1. rock salt boron nitride: vdW-DF-cx shear modulus (Hill average) 343.2 GPa, Young's modulus (Hill average) 790.2 GPa, energy relative to the P-6m2 structure 1570 meV/atom, Poisson's ratio (Hill average) 0.151 [experiment: BN (F-43m): Poisson's ratio = 0.12 (single crystal, dense-aggregate value from single-crystal elastic constants); BN (cubic, F-43m): shear modulus = 405 GPa (polycrystal, 298 K, binderless sintered, grain size 2-12 um); BN (hexagonal, P63/mmc): Young's modulus = 84 GPa (ceramic)]
2. Li2EuGaF7 (space group #74): PBE+U net magnetic moment 0.6 μB per atom